Hf6CrMn3Ga2N2 (space group R-3m)
functional: r2SCAN meta-GGA
crystal density: 11.06 g/cm^3
energy above the convex hull of competing phases: 20 meV/atom
atomisation energy per atom: 5.55 eV atom⁻¹
density of states at the Fermi level: 0.47 per eV per atom

Cr6B (space group P42/nmc)
functional: r2SCAN meta-GGA
maximum local moment m_max: 2.45 μ_B
magnetization: 0.00 T
spin polarization ratio at the Fermi energy (absolute value): 0.00 %

Ag2CuSbO4 (space group P1)
functional: r2SCAN+rVV10
remark: the magnetic order is undecided
maximum local moment m_max: 0.82 μ_B
magnetization: 0.07 T
spin polarization ratio at the Fermi energy (absolute value): 74 %
lowest energy among non-FM spin configurations, referenced to FM: -6 meV per magnetic atom

NiSi9 (space group P63/mmc)
functional: r2SCAN meta-GGA
volume per atom: 20.6 A^3/atom

BiGeNbSe6 (space group P1)
functional: r2SCAN+rVV10
ΔH_f: -0.45 eV atom⁻¹

Re2TcO6 (space group P-31m)
functional: HSE06 hybrid DFT
theoretical band gap E_g: 0.76 eV

Cu2NiCl6 (space group C2/m)
functional: r2SCAN+U
volume per atom: 22.4 A^3/atom

hexagonal rhenium diboride (space group P63/mmc)
functional: DFT (PBEsol)
ΔH_f: -0.47 eV atom⁻¹

ordered WGe0.5Si1.5 (111) surface (space group Pmma)
functional: r2SCAN meta-GGA
surface energy σ: 2.04 J m-2

scandium thiophosphate (ScPS4) (space group P-1)
functional: r2SCAN+rVV10
crystal density: 2.57 g/cm^3
energy above the convex hull of competing phases: -49 meV/atom
atomisation energy per atom: 4.44 eV atom⁻¹

Zr3CO4 (space group C2/m)
functional: r2SCAN+rVV10
crystal density: 6.10 g/cm^3
energy above the convex hull of competing phases: 95 meV/atom
atomisation energy per atom: 7.65 eV atom⁻¹
density of states at the Fermi level: 0.02 per eV per atom

Ba3Sc2Cr2Si2O5 (space group I4/mmm), double counting: following, bands: r2scan, kelvin: 600
functional: r2SCAN+DMFT at 600 K
spectral weight on magnetic ions normalised to the total at the poorer edge of the DMFT energy gap, assigned 0 if there is no gap or a broad band sets it: 0.00 %

TaSiO4 (space group Pnma)
functional: r2SCAN meta-GGA
ΔH_f: -2.86 eV atom⁻¹

ScCr2As2 (space group Pnma)
functional: r2SCAN+rVV10
volume per atom: 17.5 A^3/atom

La3NiBSe7 (space group P63)
functional: r2SCAN meta-GGA
modulus of rigidity (G): 28 GPa
modulus of elasticity: 72 GPa

YSc5N6 (10-1) surface (space group C2/m)
functional: r2SCAN meta-GGA
surface energy σ: 1.27 J m-2

UReO6 (space group P21/m)
functional: r2SCAN+rVV10
crystal density: 7.16 g/cm^3
atomisation energy per atom: 6.36 eV atom⁻¹

Fe2Rh (space group P-3m1)
functional: r2SCAN meta-GGA
volume per atom: 12.9 A^3/atom

calcium pyroantimonate (Ca2Sb2O7) (space group P3121)
functional: HSE06 hybrid DFT
theoretical band gap E_g: 3.56 eV
experiment: Ca2Sb2O7 (orthorhombic, Imma): band gap 4.5 eV (powder, UV-vis diffuse reflectance)

HfMn3Co3Ru (space group R-3m)
functional: r2SCAN meta-GGA
ΔH_f: -0.20 eV atom⁻¹

FeCoGa2 (space group P4/mmm)
functional: r2SCAN meta-GGA
ΔH_f: -0.10 eV atom⁻¹

Sr7Ga4HfTa4O24 (space group P1)
functional: r2SCAN meta-GGA
ΔH_f: -3.03 eV atom⁻¹

V2AgAl (space group P4/nmm)
functional: r2SCAN meta-GGA
maximum local moment m_max: 1.92 μ_B
magnetization: 0.00 T
spin polarization ratio at the Fermi energy (absolute value): 0.00 %
lowest energy among non-FM spin configurations, referenced to FM: -259 meV per magnetic atom

Y6MnTe2 (space group P-62m), double counting: fixed, bands: r2scan, kelvin: 600
functional: r2SCAN+DMFT at 600 K with a fixed double counting
spectral weight on magnetic ions normalised to the total at the poorer edge of the DMFT energy gap, assigned 0 if there is no gap or a broad band sets it: 0.00 %

MnFeCo2Al3 (space group I4mm)
functional: r2SCAN meta-GGA
energy gain ΔE of the spin-spiral (SS) state vs. the lowest collinear state: 0.0 meV per magnetic atom
spin-spiral rotation angle per unit length: 0 ° per nm
angular deviation δθ from collinearity for the nearest twisted spin pair in the magnetic spiral: 0.00 °

Ge2Bi5 (space group C2/m)
functional: r2SCAN+rVV10
ΔH_f: 0.16 eV atom⁻¹

TiSnO2 (space group P21), no spin
functional: r2SCAN+U+rVV10
volume per atom: 15.5 A^3/atom

YZn3GaBi4 (space group P21/c)
functional: r2SCAN+rVV10
ΔH_f: -0.22 eV atom⁻¹

cobalt(II) fluoride (CoF2) (space group P42/mnm)
functional: HSE06 hybrid DFT
theoretical E_g (direct): 5.05 eV
crystal density: 4.54 g/cm^3
experiment: density 4.46 g/cm³ (298 K)

Al2CO (space group Pna21)
functional: r2SCAN meta-GGA
volume per atom: 11.1 A^3/atom

VPd6Ga (space group P4/mmm), (113) surface
functional: r2SCAN meta-GGA
work function Φ: 4.67 eV

LaScC2 (space group P21/m)
functional: r2SCAN+rVV10
volume per atom: 19.7 A^3/atom